Q: What does MACE-MPA-0+D3(BJ) (machine-learned potential) give for tetragonal LiYTe₂ (lithium yttrium telluride) [I4₁/amd]?
A: The volume per atom is 27.5 Å^3/atom.

Q: What does SevenNet-l3i5 (machine-learned potential) give for MgAgSe2O6 [C2/m] (+1.2% uniaxial strain along [100])?
A: The E_strained − E_unstrained is 0.202 meV atom⁻¹ and the uniaxial normal stress (compression negative) is 0.337 GPa.

Q: What does r2SCAN+SOC give for Ru4RhAl5 [P4/m]?
A: The volume per atom is 13.2 Å^3/atom.

Task: estimate the rVV10 result for AlB2-type ScB₂ [P6/mmm].
Answer: volume per atom 10.1 Å^3/atom
In experiments on it, the volume is 10.08 Å³/atom (diffraction).

Q: What does r2SCAN meta-GGA give for rhombohedral CdB (cadmium boride) [R3̄m] (at the lattice parameters of MgB)?
A: The ρ0λ within the basal plane is 8.919 10⁻¹⁶ Ω m² and the ρ0λ along c is 10.86 10⁻¹⁶ Ω m².

Q: What does DFT (PBEsol) give for trigonal InAl₂SbAs₂ [P3m1]?
A: The elastic tensor component C33 is 114.0 GPa, the elastic tensor component C44 is 27.11 GPa, the Hill-averaged Poisson ratio is 0.279, the estimated Vickers hardness (empirical correlation) is 4.628 GPa, the polycrystalline longitudinal sound velocity is 4.684 km s⁻¹ and the isotropic aggregate VS is 2.594 km s⁻¹.

Q: What does HSE06 hybrid DFT give for orthorhombic Ag₂SnSe₂Te [Cmc2₁]?
A: The calculated energy gap is 0.83 eV.

Task: estimate the HSE06 hybrid DFT result for rhombohedral CoIr₃Sb₄S₄ [R3].
Answer: ΔEf -0.59 eV/atom

Task: estimate the HSE06 hybrid DFT result for monoclinic In₂CrN₃ (indium chromium nitride) [C2/m] (remark: doubtful).
Answer: mh* (harmonic average over directions) 0.483 m0

Q: What does r2SCAN+SOC give for trigonal intermetallic Hf₃TaAl₂ [P3̄m1]?
A: The calculated energy gap is 0.00 eV.

Q: What does BEEF-vdW give for triclinic Ca₂AsP₃N₈ [P1]?
A: The ΔEf is -0.56 eV/atom.

Q: What does GFN1-xTB (tight binding) give for Ge5Si3 [Pm] (+2.4% biaxial strain in the (001) plane) (remark: without LO-TO splitting)?
A: The highest Γ-point phonon frequency is 318 cm^-1.

Q: What does r2SCAN meta-GGA give for orthorhombic intermetallic Zr₅Al [Cmmm] (remark: without LO-TO splitting)?
A: The highest Γ-point phonon frequency is 249 cm^-1.

Task: estimate the r2SCAN meta-GGA result for RuCuGa2 [P4/mmm] (on the lattice of RuIrGa2).
Answer: average nearest-neighbor distance ⟨dNN⟩ 2.607 Å and average nearest-neighbor distance at the 8-coordinate Cu site 2.607 Å

Q: What does r2SCAN meta-GGA give for monoclinic Ga₃In₂As₄Sb [Cm]?
A: The cell parameter a is 13.84 Å, the lattice parameter b is 4.199 Å, the unit-cell edge length c is 10.28 Å, the mass per unit volume is 5.472 g cm⁻³, the average nearest-neighbor distance ⟨dNN⟩ is 2.511 Å and the β (conventional cell) is 119.1 °.

Q: What does r2SCAN meta-GGA give for tetragonal intermetallic MoIr [P4/mmm]?
A: The mass per unit volume is 16.21 g cm⁻³, the average nearest-neighbor distance ⟨dNN⟩ is 2.752 Å, the cell parameter a is 2.752 Å, the unit-cell edge length c is 3.896 Å and the average nearest-neighbor distance at the 12-coordinate Mo site is 2.753 Å.

Q: What does r2SCAN meta-GGA give for 33R-SiC (biaxial ε∥ = +3%, (0001) plane)?
A: The E_strained − E_unstrained is 33.77 meV atom⁻¹ and the mean biaxial stress (tension positive) is 16.43 GPa.

Q: What does r2SCAN meta-GGA give for Sr2CuGe [R3m]?
A: The electron-phonon resistivity at 300 K is 47.9 μΩ-cm.

Task: estimate the BEEF-vdW result for MgHfRuPt [F-43m].
Answer: near-Fermi-level density of states (DOS, window half-width ≈ 0.2 eV) 0.183 states/eV per atom and Fermi velocity averaged over the Fermi surface 4.303 10⁵ m/s

Task: estimate the r2SCAN meta-GGA result for cubic intermetallic ScNbCo₄ [F4̄3m] (biaxial ε∥ = +1%, (110) plane).
Answer: volume per atom 12.8 Å^3/atom

Task: estimate the optB88-vdW result for cubic CrC (chromium carbide) [Fm3̄m] (biaxial ε∥ = -1.6%, (110) plane).
Answer: net magnetization 0.66 μB/atom

Task: estimate the HSEsol result for B2 NiAl [Pm-3m] (+6.75% shear strain between [001] and [110]).
Answer: near-Fermi-level density of states (DOS, window half-width ≈ 0.2 eV) 0.293 states/eV per atom, Fermi velocity averaged over the Fermi surface 9.880 10⁵ m/s, E_strained − E_unstrained 21.00 meV atom⁻¹ and tangential stress 8.644 GPa

Q: What does HSE06 hybrid DFT give for tetragonal MgPbSSe [P4/mmm] (at the lattice parameters of MgCdSSe)?
A: The wavenumber of the lowest-lying optical phonon at the Brillouin zone centre (negative if imaginary) is 75.81 cm^-1.

Task: estimate the r2SCAN+D3(BJ) result for cubic intermetallic BaMgIn₂ [Fm3̄m] (at the lattice parameters of CaMgIn₂).
Answer: calculated energy gap 0.00 eV

Q: What does PET-OMAD-S (machine-learned potential) give for Hf3ZrCN3 [Pm-3m]?
A: The volume per atom is 11.7 Å^3/atom.

Task: estimate the DFT (PBEsol) result for tetragonal Mn₂GeSe₄ [I4̄2m] (remark: doubtful).
Answer: mh* (harmonic average over directions) 1.305 m0

Task: estimate the r2SCAN+SOC result for A15 Nb₃Au (biaxial ε∥ = +3%, (111) plane).
Answer: near-Fermi-level density of states (DOS, window half-width ≈ 0.2 eV) 1.337 states/eV per atom, E_strained − E_unstrained 19.53 meV atom⁻¹ and mean biaxial stress (tension positive) 6.016 GPa

Task: estimate the r2SCAN meta-GGA result for coesite (SiO2) [C2/c] (+1.2% biaxial strain in the (100) plane).
Answer: E_strained − E_unstrained 2.261 meV atom⁻¹ and mean biaxial stress (tension positive) 2.581 GPa

Task: estimate the DFT (PBEsol) result for MgGa2GeN4 [I-4].
Answer: G_VRH 93.58 GPa, Hill Young's modulus EH 237.9 GPa, elastic tensor component C11 241.2 GPa, elastic tensor component C12 139.1 GPa and elastic tensor component C13 137.1 GPa

Task: estimate the rev-vdW-DF2 result for orthorhombic intermetallic HfNbWAl₉ [Fmm2].
Answer: ΔEf -0.32 eV/atom

Q: What does r2SCAN+rVV10+SOC give for monoclinic HfZr₅Al₃N₃ (hafnium zirconium aluminum nitride) [Cm]?
A: The volume per atom is 16.2 Å^3/atom.

Task: estimate the DFT (PBEsol) result for monoclinic Na₄HCl₂Br [P2/m].
Answer: mh* (harmonic average over directions) 1.863 m0, G_VRH 13.31 GPa, Hill Young's modulus EH 33.49 GPa, Hill-averaged Poisson ratio 0.258 and polycrystalline longitudinal sound velocity 4.181 km s⁻¹